NiIr2Cu3 (Pmmm, #47)
functional: HSEsol
V/N: 12.1 Å³ per atom

La2Y3LuO9 (P3m1, #156), (10-10) in-plane biaxial strain of -1.6%
functional: DFT (PBEsol)
V/N: 13.9 Å³ per atom

Y2InGa2N5 (I4mm)
functional: DFT (r2SCAN)
V/N: 12.5 Å³ per atom

antiperovskite Sc3InN (Pm-3m, #221), P = 3 GPa
functional: DFT (PBEsol)
V/N: 16.8 Å³ per atom
experiment: Sc3InN (Pm-3m) at ambient pressure: volume = 17.60 Å³/atom (diffraction)

Pd3Au (Cmmm, #65)
functional: DFT (r2SCAN)
V/N: 15.6 Å³ per atom

YNiAl3 (Pnma, #62)
functional: DFT (r2SCAN)
V/N: 17.3 Å³ per atom

K2SeCl4I2 (I4/mmm, #139)
functional: DFT-LDA
V/N: 28.2 Å³ per atom

NbVN2 (Imm2, #44)
functional: DFT (r2SCAN)
V/N: 9.8 Å³ per atom

CoTiCl6 (R-3)
functional: hybrid DFT (HSE06)
V/N: 22.4 Å³ per atom

Au4In3Sn2Sb (P3m1, #156)
functional: DFT (r2SCAN)
V/N: 23.9 Å³ per atom

TiAl3Cu12 (Fmm2, #42)
functional: DFT (r2SCAN)
V/N: 12.2 Å³ per atom

MgHg2Hf3Ti3Ag3 (Cmm2, #35)
functional: PET-OMat-S (machine-learned potential)
V/N: 19.5 Å³ per atom

LiPS (P21/m, #11)
functional: r²SCAN+rVV10
remark: doubtful: it relaxed to a cell whose proportions differ from the given one's by over 8%
V/N: 18.4 Å³ per atom

Fr2ZrH6 (P-3m1, #164)
functional: hybrid DFT (HSE06)
V/N: 21.6 Å³ per atom

GeSiO4 (P-421m), +0.8% biaxial strain in the (001) plane
functional: DFT (r2SCAN)
V/N: 8.6 Å³ per atom

Ti5Ni3 (P4/mmm, #123), (001) in-plane biaxial strain of +1.2%
functional: MEAM (force field)
V/N: 14.3 Å³ per atom

TiNb15 (Pm-3m, #221)
functional: hybrid DFT (HSE06)
V/N: 17.8 Å³ per atom

ZrTiPd2 (P4/mmm, #123)
functional: DFT (r2SCAN)
V/N: 17.0 Å³ per atom

TiW5 (C2/m)
functional: hybrid DFT (HSE06)
V/N: 15.7 Å³ per atom

PbPd6Bi (Amm2, #38)
functional: MACE-MPA-0 (machine-learned potential)
V/N: 17.7 Å³ per atom

C7H6N4Se3 (P-1, #2)
functional: PET-MAD-S 1.6+D3(BJ) (machine-learned potential)
V/N: 12.9 Å³ per atom

hexagonal URe2, uniaxially strained by +2% along [0001]
functional: DFT (PBEsol)
V/N: 17.6 Å³ per atom
experiment: unstrained URe2 (P63/mmc): volume = 18.24 Å³/atom (diffraction)

ScCoTiSi2 (C2/m, #12)
functional: PET-OMat-S (machine-learned potential)
V/N: 15.0 Å³ per atom

BaZn2As2 (P-3m1, #164)
functional: DFT (PBEsol)
V/N: 23.4 Å³ per atom
experiment: BaZn2As2 (Pnma): volume = 23.19 Å³/atom (diffraction)